Crystal; Symmetry; Case; Method; Result; lab value
Sc2Fe17C3; No. 166; -; PET-OMat-S (machine-learned potential); "GH 67.41 GPa; VRH-averaged elastic modulus E 171.9 GPa; elastic stiffness constant C11 224.9 GPa; elastic stiffness constant C12 89.37 GPa; elastic stiffness constant C13 67.59 GPa; elastic stiffness constant C33 249.2 GPa"; -
hcp Ru; No. 194; under 5 GPa; PBE; computed Eg 0.00 eV; Ru (P63/mmc) at ambient pressure: band gap 0 eV (a metal, no gap)